First-principles data

When CuMgPtTi (space group F-43m, cubic) is calculated with HSE12s, the computed bandgap is 0.00 eV. When Ti3Ir2CoAl3 (space group P-62m) is calculated with HISS, the computed bandgap is 0.00 eV. When Ag2H2OS (space group Pmn2_1, orthorhombic) is calculated with HSE06, the computed bandgap is 1.87 eV. When BiGeSe3 (space group R-3, rhombohedral) (on the lattice of SiBiSe3) is calculated with HSE12, the computed bandgap is 1.16 eV. When Au4SnZn3 (space group Im-3m, cubic) is calculated with HSE06, the computed bandgap is 0.00 eV. We ran GW (G0W0@r2SCAN) on CdTe2Zn (space group Pmm2, orthorhombic) (+2% biaxial strain in the (001) plane) and found that its computed bandgap is 1.80 eV. When Br2Cl4Cs2Pb (space group I4/mmm, tetragonal) is calculated with HSE06, the computed bandgap is 2.18 eV. We ran TASK on InGaN2 (space group P-4m2) (-1% biaxial strain in the (100) plane) and found that its computed bandgap is 1.16 eV. In the lab, In0.5Ga0.5N (alloy, wurtzite, P63mc) shows a band gap of 1.75 eV (film, 295 K, optical absorption). When MgSeTe4Zn4 (space group R3m, rhombohedral) (at 1 GPa) is calculated with DD-RSH-CAM, the computed bandgap is 2.15 eV. When AsNb (space group I4_1md, tetragonal) (-2% biaxial strain in the (110) plane) is calculated with vdW-DF3-opt2, the computed bandgap is 0.00 eV. As measured, unstrained AsNb (I41md) has a band gap of 0 eV (metallic, no gap). When HfS6Zr2 (space group P-31m, trigonal) is calculated with GW (G0W0@HSE06), the computed bandgap is 2.02 eV. We ran HSEsol+SOC on NNiSiSr (space group P4/nmm, tetragonal) and found that its computed bandgap is 0.00 eV.